| Compound | Symmetry | System | Theory | Remark | Result | measured |
|---|---|---|---|---|---|---|
| Al₃AsIn₂Sb₄ | R3m | - | PET-OMat-S (machine-learned potential) | without LO-TO splitting | highest zone-center phonon frequency 342 cm-1 | - |
| IrS₂Ti₆ | P6̄2m | - | r2SCAN | - | formation energy -0.95 eV/atom | - |
| AlGaO₂Zr₁₂ | R3̄ | - | WC | - | density of states within about 0.4 eV of the Fermi level 0.915 states/eV per atom | - |
| AlC₂PbTi₄ | P6̄m2 | - | PET-OMat-S (machine-learned potential) | - | volume 14.9 Å³/atom | - |
| gamma-GaSe | - | +1.5% uniaxial strain parallel to [112̄0] | LDA | - | calculated smallest direct gap 0.654 eV | unstrained GaSe (R3m): band gap 2.0 eV |
| C₂₀H₁₇N₃O₃ | P1 | - | rVV10 | - | volume 9.5 Å³/atom | volume 10.45 Å³/atom (293 K, diffraction) |
| NaSc2AsO6 | R3 | - | r2SCAN | - | calculated smallest direct gap 4.297 eV | - |
| Cu₃Ni₄ | I4/mmm | - | PBEsol | - | transverse speed of sound in a polycrystal 2.950 km/s; elastic Debye temperature 445.8 K | - |